Calculated properties

The (10-10) surface plane of 4H-silicon carbide [P63mc, #186] (film thickness: 10.7 Å, termination: H) was studied in LDA, where its calculated band gap Eg equals 2.51 eV. In experiments on bulk SiC (4H, P63mc), the band gap is 3.2 eV (scanning tunnelling spectroscopy).